Simulation summary

Compound & Space group & Case & Functional & Remark & Result & expt. \\
\hline
Ba1 Cs1 Sb1 & P4/nmm & - & GGA-PBEsol & without LO-TO splitting & highest-frequency Γ mode without LO–TO splitting 100 1/cm & - \\
Zr2NiSb & Amm2 & - & LDA & - & DOS within ~0.2 eV of E$_F$ 1.012 states/eV per atom; mean Fermi velocity ⟨v$_F$⟩ 2.165 10⁵ m/s & - \\
Mg1 Pb3 S4 & Amm2 & - & GGA-PBEsol & without LO-TO splitting & highest-frequency Γ mode without LO–TO splitting 299 1/cm & - \\
MgZn3S2Se2 & Amm2 & - & PET-OMAD-S (machine-learned potential) & - & volume per atom 22 Å^3/atom & - \\
PbZn3TeSe2S & Pm & - & GGA-PBEsol & - & volume per atom 25 Å^3/atom & - \\
Pt2 S2 Se4 Zr1 & P3m1 & - & rev-vdW-DF2 & doubtful: it includes the strain energy of another functional's geometry & E$_f$ -0.8 eV per atom & - \\
Al2 P1 Sb1 & P3m1 & -3% uniaxial deformation along [11$\bar{2}$0] & r²SCAN & - & strain energy per atom 7.826 meV per atom; uniaxial stress σ (positive in tension) -3.419 GPa & - \\
As2 Cd2 Ra1 & P$\bar{3}$m1 & - & GGA-PBEsol & - & elastic modulus C$_{44}$ 22.90 GPa; polycrystalline Poisson's ratio ν (Hill average) 0.271; isotropic aggregate V$_P$ 3.451 km/s; transverse elastic wave velocity in the polycrystal 1.934 km/s; Debye temperature Θ$_D$ from the average sound velocity 211.7 K & - \\
Co3Ag2Cu3 & P3m1 & - & GGA-PBEsol & - & transverse elastic wave velocity in the polycrystal 2.463 km/s; Debye temperature Θ$_D$ from the average sound velocity 355.1 K & - \\
Al1 Cr1 Se3 & Cmc2$_1$ & - & r2SCAN+rVV10 & - & volume per atom 22 Å^3/atom & - \\
IrNi & P4/mmm & on the lattice of IrRh & GGA-PBEsol & - & DOS within ~0.2 eV of E$_F$ 1.534 states/eV per atom; mean Fermi velocity ⟨v$_F$⟩ 3.092 10⁵ m/s; largest atomic spin magnetic moment 0.000 μ_B; Drude ħω_p (rms average over x, y and z) 6.543 eV; in-plane Drude plasma frequency 6.881 eV; free-carrier plasma energy in the c direction 5.809 eV & - \\
Na2HfF6 & P-31m & - & r²SCAN & - & volume per atom 14 Å^3/atom & - \\
In2 Ru3 Ta1 & P4/mmm & - & r²SCAN & - & DOS within ~0.2 eV of E$_F$ 0.404 states/eV per atom & - \\
Li1 Se2 Y1 & P4/mmm & - & r²SCAN & - & E$_f$ -1.9 eV per atom & - \\
Br3 H3 S3 Ti2 Zr1 & Cm & - & rVV10 & - & incompressibility 48 GPa & - \\
Ba1 Ca1 Cl2 Si1 Sr1 & Imm2 & - & r2SCAN+SOC & - & calculated energy gap 0.4 eV & - \\
Cu6 Ge1 Sn1 & P$\bar{6}$m2 & - & LDA (VWN) & - & calculated energy gap 0.0 eV & - \\
As1 In1 Se1 Zn1 & R3m & - & DD-PBE0 & - & calculated energy gap 0.7 eV & - \\
Nb1 Pt2 Zn3 & P4/mmm & - & GGA-PBEsol & - & incompressibility 184 GPa & - \\
Co4 Ge1 Mn3 & I4/mmm & under biaxial strain of +0.8% in the (100) plane & PET-OMat-S (machine-learned potential) & - & lowest q = 0 optical phonon frequency ν$_{opt}$ (minus sign if imaginary) 158.6 1/cm & - \\
zinc-blende AlAs & F-43m & +2% biaxial strain in the (111) plane, other dimensions held & PBEsol+D4 & without LO-TO splitting & highest-frequency Γ mode without LO–TO splitting 347 1/cm & unstrained AlAs (zinc blende, F-43m): highest zone-centre phonon 363 cm⁻¹ (Raman) \\
As1 Ru1 Zn1 & P$\bar{6}$2m & - & r²SCAN & - & DOS within ~0.2 eV of E$_F$ 0.363 states/eV per atom & - \\
As3 Li1 O8 & C2/m & - & GGA-PBEsol & - & lowest q = 0 optical phonon frequency ν$_{opt}$ (minus sign if imaginary) -96.28 1/cm; average ε$_∞$ 3.523; zero-frequency electronic refractive index (directional average) 1.877 & - \\
S6 Se1 Te1 W4 & Cm & - & rVV10 & - & incompressibility 53 GPa & - \\